Simulation summary

Formula  Space group  System  Functional  Remark  Result  measured
Ni3Pt5Si4  I-42m  -  DFT (PBEsol)  -  bulk modulus K 213 GPa  -
RhPt2Bi4  -  (001)-cut slab, ~12 Å thick, indexed on the ordered crystal's axes, outermost Bi replaced by As  MGGAC  -  work function Φ 5.1 eV  -
Ca3ScNBiSb  C2/c  -  DFT (PBEsol)  -  calculated E_gap 0.0 eV  -
Ga3BP4  Pmm2  -  GFN1-xTB (tight binding)  -  bulk modulus K 81 GPa  -
Ta3MoN4  P2/m  (110) surface, 5.0 Å film  HISS  doubtful: it includes the strain energy of another functional's geometry  surface energy 2.4 J m-2  -
MgAg8In2(110)  C2/m  slab thickness = 8.1 Å  DFT (PBEsol)  -  surface energy 1.1 J m-2  -
BeCu2SiTe4  I-42m  Se_Te center, on 1 of 16 sublattice sites  r²SCAN+D4  -  substitutional energy -0.4 eV  -
NbRhCo2  P4/mmm  -  vdW-DF-cx  doubtful: the cells may differ in a second way, such as a distortion that only some of them made, so their differences needn't come from the stated change  average DOS within approximately ±0.4 eV of the Fermi level 0.983 states/eV per atom  -
Mg2CuAs2O8  P-1  neutral V_O center (site 4 of 4), 26-atom simulation cell  r2SCAN meta-GGA  -  maximum atomic displacement in the host lattice 0.323 Å  -
ZrTiSe2Te2  P2/m  nanosheet, 3 monolayers  TASK  -  average DOS within approximately ±0.2 eV of the Fermi level 0.158 states/eV per atom  -
Y3ZnN(100)  Cmcm  slab thickness = 5.3 Å  DFT-LDA  -  average DOS within approximately ±0.4 eV of the Fermi level 0.969 states/eV per atom  -
Cs2PdTeO6  P-3m1  neutral V_Cs center, 30-atom simulation cell  DFT (PBEsol)  -  total spin moment m_s of the cell 0.999 Bohr magnetons; highest spin moment of any atom 0.067 Bohr magnetons  -
CuPS(010)  Pnma  slab thickness = 3.5 Å  r2SCAN meta-GGA  -  surface energy 0.4 J m-2  -
VCoSi  F-43m  -  DFT (PBEsol)  -  V/N 13 Å^3/atom  VCoSi (Pnma): volume 12.23 Å³/atom (293 K, diffraction)
SnPbGe3Si  Cm  -  r2SCAN meta-GGA  -  V/N 27 Å^3/atom  -
Bi4Sb2SeTe8  -  neutral V_Bi center (next to 2 Se and 4 Te) in a sheet, 30-atom simulation cell  HSE06 hybrid DFT  -  calculated HOMO-LUMO energy gap ΔE_HL 0.000 eV  -